DFT results

compound  space group  system  functional  volume [Å³/atom]  experiment
Ti9Al3C2N  P-3m1  -3.6% biaxial strain in the (10-10) plane  GGA-PBEsol  13.4  -
MoPt  Pmma  -1.5% biaxial strain in the (001) plane  GGA-PBEsol  14.6  -
LaPtAu2  C2/c  at 3 GPa  r²SCAN  21.1  -
ordered Sn0.5Si0.5C3  Amm2  -1% uniaxial strain along [010]  rev-vdW-DF2  15.7  -
CaAu4In2  I4/mmm  -2% biaxial strain in the (100) plane  r²SCAN  20.4  -
GeSnC  Fdd2  -  GGA-PBEsol  18.3  -
CsKNaAs  P-3m1  -  GGA-PBEsol  35.4  -
Ba2SnO2Te2  P21/m  -  SevenNet-0 (machine-learned potential)  35.7  -
SnTe2 (tin ditelluride)  P63/mmc  -  LDA  30.5  -
Zn3CdHg2S6  P1  -  r²SCAN  22.4  -
Cu2HgGeSeS2Te  Cm  -  GGA-PBEsol  22.3  -
TaMoCN  P3m1  +1% biaxial strain in the (0001) plane  GGA-PBEsol  10.7  -
Sn7S6Se  R-3  -  r²SCAN  24.9  -
ordered Cd0.5Zn0.5Se0.75Te0.25  C2  -0.5% biaxial strain in the (001) plane  r²SCAN  26.9  -
C7H6Cl4N2O2  Cc  at 8 GPa  r²SCAN+D3(BJ)  10.1  C7H6Cl4N2O2 (Cc) at ambient pressure: volume 13.28 Å³/atom (295 K, diffraction)
I (iodine)  I4/mmm  at 4 GPa  HSE06+D3(BJ)  30.4  I (Cmce) at ambient pressure: volume 42.63 Å³/atom (diffraction)
Ca2AlGaN2  P4mm  -  SCAN  15.9  -
Ta4Co3Ni  Amm2  -  EAM (force field)  13.8  -
Mo5Ru3Ni2  Cm  at 7.5 GPa  PET-OMat-S (machine-learned potential)  13.8  -
C6H10N2O4  Ibam  at 3 GPa  r²SCAN+D4  7.2  C6H10N2O4 (Ibam) at ambient pressure: volume 8.17 Å³/atom (293 K, diffraction)
TiNiGeSi  Pmn21  -  LDA  13.2  -
Pd2Sn3  P63/mmc  -  rMS-RPBEl  21.4  -
MnPd7  Cmmm  -  PET-OMat-S (machine-learned potential)  15.2  -
NbFe2  Fd-3m  -  GGA-PBEsol  12.4  -
Sc9Al3O2  P-3m1  -2.4% uniaxial strain along [11-20]  r²SCAN  18.1  -
Mo3Au5  Pmm2  -  GGA-PBEsol  16.4  -
CrAu3  Pm-3m  -2% biaxial strain in the (001) plane  PET-OMat-S (machine-learned potential)  17.2  -
ordered MnSn0.5Ge0.5  I4mm  +2% biaxial strain in the (001) plane  HSE  15.1  -
Pt5Al6  Immm  -  SCAN  14.7  -
PbMgSeTe  P2/m  -  SOGGA  26.8  -
GeSi11  P31m  -  r²SCAN  20.3  -
ordered CdS0.25Se0.5Te0.25  Amm2  at 2 GPa  PET-OMAD-S (machine-learned potential)  27.6  -